crystal  space group  system  method  atomic volume [Å³ per atom]  experiment
F1 O1 Sc1  P2_13, #198  -  DFT-r2SCAN  11.5  F1 O1 Sc1 (P21/c): volume 11.46 Å³/atom (diffraction)
Cs1 F5 Tl4  Cmcm, #63  -  DFT-r2SCAN  23.4  -
In1 K1 S4 Sc2  P2/m, #10  -  HSEsol  22.1  -
Ga6 La1  P4/nbm, #125  -  DFT-r2SCAN  20.3  -
In4 K1  I4/mmm, #139  -  DFT-r2SCAN  30.0  -
Ge3 Hf3 Nb2  P6_3/mcm, #193  -  DFT-r2SCAN  18.1  -
Cs2ScInBr6  Fm-3m  -  DFT-r2SCAN  38.5  -
Tm2RhSn2  C2/m  -  DFT-PBE  23.6  -
Rb2AgAuTe2  P2/m  -  DFT-r2SCAN  37.3  -
LiCu3Fe4O12  Im-3  -  DFT-r2SCAN  9.2  -
NaPbI3  R3c  -  r2SCAN+rVV10  40.1  -
F6 Ir1 La1  R-3m, #166  -  DFT-r2SCAN  12.7  -
Ba1 Si1 Zn1  P6_3/mmc, #194  -  DFT-r2SCAN  26.9  volume 26.90 Å³/atom (diffraction)
cubic BaFeO3  -  -  r2SCAN+rVV10  12.1  BaFeO3 (R3m): volume 13.08 Å³/atom (293 K, diffraction)
Fe1 La1 O4  I4_1/amd, #141  -  DFT-r2SCAN  15.0  -
Ti4B4O  Pmmm  no spin  DFT-r2SCAN  9.7  -
Hf1 O4 Sr2  Pbam, #55  -  DFT-r2SCAN  14.8  -
Ba2MgF6  Fm-3m  -  DFT-r2SCAN  14.8  -
Cu1 F4 Ni1  I4_1md, #109  -  r2SCAN+U  11.1  -
LiScI4  C2  -  DFT-PBE  68.2  -
beta-KSiH3  Pnma, #62  -  DFT-r2SCAN  16.0  volume 16.26 Å³/atom (diffraction)
Au1 Cs1  Fm-3m, #225  -  DFT-PBE  51.3  Au1 Cs1 (Pm-3m): volume 38.71 Å³/atom (diffraction)
Li6AsI3  P63mc  -  r2SCAN+D4  25.9  -
Ga4 Ni1 Pt1 Sc1  P4/mmm, #123  -  DFT-r2SCAN  15.5  -